First-principles data

At the DFT-PBEsol level, NbVMo2F12 (#139) (remark: not the ground state; doubtful: two programs disagree under PBEsol) shows a magnetic moment of 0.44 Bohr magnetons per atom.
According to DFT-r2SCAN, W4NiIr5Co6 (#25) (middle dopant pair) has a closest separation of the Ni atom pair of 4.260 angstrom.
At the DFT (LDA) level, a neutral Na interstitial in NaZnSb (P4/nmm) (under -1.5% of biaxial strain in the (001) plane, 24-atom cell, from the pure elements) (remark: doubtful: it includes the strain energy of another functional's geometry) shows an E_form of 0.79 eV.
According to DFT-PBEsol, the (1 0 0) facet of Na2HgSnSe4 (#82) (10.1 Å thick film) has a γ_surf of 0.21 J/m2.
At the DFT-PBEsol level, a neutral bismuth monovacancy (V_Bi) (next to 2 Bi, 1 Sb and 3 Sn) in Sn3SbBi3 (#2) (28-site supercell) shows a mean outward relaxation of the nearest neighbours around the defect of -0.426 angstrom and a maximum host-atom displacement of 1.679 angstrom.
At the DFT-HSE06 level, the (11-20) facet of La2Y3 (#166) (3.6 Å thick film) shows a theoretical energy band gap of 0.00 eV.
According to v2-sregTM, Sc4Ir2Si (R-3m) has a DOS near E_F (about ±0.2 eV) of 0.483 states/eV per atom.
According to r²SCAN+D3(BJ), a nanosheet of Mg2Ga2S5 (#164) (thickness of 2 layers) has a theoretical energy band gap of 1.92 eV.
According to DFT-r2SCAN, the (11-20) facet of Co4PdNi (#156) (5.1 Å thick film) has a magnetic moment of 1.45 Bohr magnetons per atom.
At the mBEEF level, TaTi7N4 (#71) (short dopant–dopant distance) (remark: doubtful: it includes the strain energy of another functional's geometry) shows a pair interaction energy (negative = attractive) of 0.121 eV.
According to DFT-HSE06, iron at the magnesium position (Fe_Mg) in B8 magnesium telluride (substitution level 1/36) has a total magnetic moment per cell of 4 μ_B and a largest local magnetic moment (spin contribution) of 3.542 μ_B.
At the PET-OMat-S (machine-learned potential) level, Co3Ag3Cu (#160) shows a formation energy per atom of 0.29 eV per atom.
According to DFT (LDA), bismuth at the silicon position (Bi_Si) (site 4 of 4) in CoPd3Si4 (#6) (substitution level 1/16) has a DOS near E_F (about ±0.4 eV) of 0.300 states/eV per atom.
At the DFT-r2SCAN level, a (100) film of PtSnSe (about 9 Å thick, with Ge for the outermost Sn) shows an ionization energy of 4.97 eV.
At the DD-RSH-CAM level, PbCd3Se2Te2 (#8) shows a theoretical widest gap in the density of states around E_F of 1.722 eV and a theoretical E_gap (HOMO-LUMO) of 1.722 eV.
According to DFT-r2SCAN, iron at the iridium position (Fe_Ir) (4-fold site) in Ca2Ir3PtSi4 (#21) (substitution level 1/9) has a DOS near E_F (about ±0.4 eV) of 0.452 states/eV per atom.
At the OFR2 level, Sn substituting for Si in Ir2Si (Pnma) (1 in 8) shows a DOS near E_F (about ±0.4 eV) of 0.504 states/eV per atom.
In the lab, Sr2AuN (Cmcm) shows a volume of 23.61 Å³/atom (diffraction). At the DFT-r2SCAN level, Sr2AuN (#11) shows an average volume per atom of 23.5 A^3/atom.
According to r²SCAN+D3(BJ), AgPbI3 (#36) has an average volume per atom of 39.7 A^3/atom.
According to PET-OMat-S+D3(BJ) (machine-learned potential), Sr2BiSbV2O10 (P1) has a shear sound speed (polycrystalline) of 2.299 km s⁻¹ and a Debye characteristic temperature from elastic data of 303.2 K.
According to DFT-HSE06, ZrNiZn3 (#2) has a DOS near E_F (about ±0.4 eV) of 0.436 states/eV per atom.
At the DFT-PBEsol level, Ca2IrGaO6 (#12) shows a formation energy per atom of -2.02 eV per atom.
According to DFT-PBEsol, the (1 1 0) facet of HfTiCu (#107) (10.7 Å thick film) has a work function φ of 4.03 eV.
At the DFT-r2SCAN level, Sb substituting for Sn (site 1 of 2) in La8Sn5P (I-4) (1 in 10) shows a substitution energy of -0.97 eV.
According to rMS-RPBEl, Al3In5P2Sb6 (#6) (remark: doubtful: it includes the strain energy of another functional's geometry) has a formation energy per atom of -0.14 eV per atom.
According to PBEsol+DMFT, neutral antisite palladium on the lanthanum sublattice (Pd_La) in La2PdZnO6 (#148) (30-site supercell) has a largest long-lived d-shell local moment in the paramagnetic state of 0.791 μ_B and a largest instantaneous d-shell magnetic moment of 1.218 μ_B.
At the DFT-r2SCAN level, Ti4C3S (#194) shows a formation energy per atom of -1.25 eV per atom.
At the DFT-r2SCAN level, Ag4In (#166) shows a formation energy per atom of 0.04 eV per atom.
According to PBEsol+SOC, the (10-11) surface of U2PN2 (P-3m1) (11.6 Å film) (remark: doubtful) has a magnetic moment of 0.33 Bohr magnetons per atom.
According to DFT-HSE06, the (110) surface of LaAuCuGa2 (P4/nmm) (8.7 Å film) has a theoretical energy band gap of 0.00 eV.
At the DFT-HSE06 level, the (11-20) facet of NbAuAl (#187) (8.7 Å thick film) (remark: doubtful: it includes the strain energy of another functional's geometry) shows a γ_surf of 1.74 J/m2.
According to r²SCAN+rVV10, silver at the silicon position (Ag_Si) in hexagonal chromium disilicide (substitution level 1/18) (remark: doubtful: a missing or small moment may come from starting with too little spin, or none) has a substitution energy of 3.04 eV.